{"compound": "CdTe", "space_group": "Pnma", "method": "HSE06 with spin-orbit coupling", "excess of the least direct gap over the band gap by HSE06 with spin-orbit coupling [eV]": 0.00, "narrowing of HSE06's band gap by spin-orbit coupling [eV]": 0.29}
{"compound": "Al2BeInN5Si", "space_group": "P2_1", "system": "(20-1) facet", "method": "r2SCAN", "surface energy [J/m²]": 2.02}
{"compound": "Mo2O5Zn", "space_group": "Cc", "method": "r2SCAN", "calculated least direct gap [eV]": 0.74}
{"compound": "NdCrO3", "space_group": "Pnma", "observed": "optical gap = 3.1 eV (at room temperature, from a Tauc plot of absorption, on a polycrystal)", "method": "r2SCAN", "remark": "4f levels left out", "calculated least direct gap [eV]": 2.52}
{"compound": "CoIn2AlO6", "space_group": "Amm2", "method": "r2SCAN", "bulk modulus [GPa]": 192}
{"compound": "CuN3Si2", "space_group": "Imm2", "method": "r2SCAN", "formation energy [eV per atom]": -0.85}
{"compound": "Ba2CaCoFe2F14", "space_group": "C2/c", "method": "r²SCAN+U", "net moment per magnetic atom with spins free to turn [μB]": 2.33}
{"compound": "Be2CuO3", "space_group": "P4_2/mmc", "method": "r²SCAN+U", "shear modulus [GPa]": 82, "Young's modulus [GPa]": 218}